First-principles data

HSE06 hybrid DFT predicts that Cd3HgZnSTe4 (Cm, monoclinic) has a theoretical band gap of 1.10 eV.
LAK predicts that HfZrSnN (P-6m2, hexagonal) has a theoretical band gap of 0.00 eV.
DD-RSH-CAM gives Ba2ZnAsP (Ima2, orthorhombic) a theoretical band gap of 1.36 eV.
r2SCAN meta-GGA predicts that In2SSe2 (Imm2, orthorhombic) (remark: doubtful: two programs disagree under PBEsol) has a theoretical band gap of 1.21 eV.
r2SCAN+rVV10+SOC gives MgBeGe2As4 (I-4, tetragonal) (on the lattice of MgBeSi2As4) a theoretical band gap of 0.89 eV.
mBEEF gives CaMgAl4 (F-43m, cubic) a theoretical band gap of 0.00 eV.
DD-r2SCANH predicts that MgHgSe2 (I-42d, tetragonal) (+1% uniaxial strain along [001]) has a theoretical band gap of 2.02 eV.
r2SCAN meta-GGA predicts that Co3CuAl4 (P4/mmm, tetragonal) has a theoretical band gap of 0.00 eV.
DD-r2SCANH gives chalcopyrite magnesium silicon arsenide (-0.8% biaxial strain in the (100) plane) a theoretical band gap of 1.91 eV. Measurements on unstrained MgSiAs2 (I-42d) find an optical gap of 1.83 eV (at an unstated temperature).
DFT (PBEsol) predicts that TiAuB (Cmcm, orthorhombic) (on the lattice of TiCuB) has a theoretical band gap of 0.00 eV.
HSE03 gives KRbS (P6_3/mmc, hexagonal) a theoretical band gap of 2.61 eV.
HISS predicts that V6RhSi (Pm-3, cubic) has a theoretical band gap of 0.00 eV.
HSE06+D3 predicts that HgSbO2I (P2_1/m, monoclinic) has a theoretical band gap of 2.59 eV.
HSE12s+SOC predicts that Pd3PtPb4 (Pm, monoclinic) (on the lattice of Pd3PtSn4) has a theoretical band gap of 0.00 eV.
PBE0+SOC predicts that Sc2Se3 (Pnma) (+1.5% biaxial strain in the (001) plane) has a theoretical band gap of 1.51 eV. Experiment gives unstrained Sc2Se3 (Fddd) a band gap of 2.13 eV.
HISS gives MnAgZnIn (P4mm) a theoretical band gap of 0.00 eV.
HSE06+D3(BJ) predicts that zinc silicon nitride (ZnSiN2) (R3m, rhombohedral) has a theoretical band gap of 2.09 eV.
HSE06 hybrid DFT predicts that NbWV2Si4 (Pmm2, orthorhombic) has a theoretical band gap of 0.00 eV.
GW (G₀W₀@r2SCAN) gives Sr3Ga3Ge2SbO14 (P321) a theoretical band gap of 5.61 eV.
DSH gives rock-salt BaO (Fm-3m) a theoretical band gap of 4.53 eV. Experimentally, it has a band gap of 4.0 eV (rocksalt).
r2SCAN meta-GGA gives SrCaO4 (C2) (+1.5% biaxial strain in the (001) plane) a theoretical band gap of 3.49 eV.
DD-r2SCANH predicts that K3Bi3Te2SSe3 (Cm, monoclinic) has a theoretical band gap of 1.92 eV.
HSE06 hybrid DFT predicts that NaLiCdTiO4 (I-4, tetragonal) has a theoretical band gap of 4.45 eV.
vdW-DF3-opt2 predicts that Ge3Si (Pmma, orthorhombic) (+3% biaxial strain in the (010) plane, other dimensions held) has a theoretical band gap of 0.00 eV.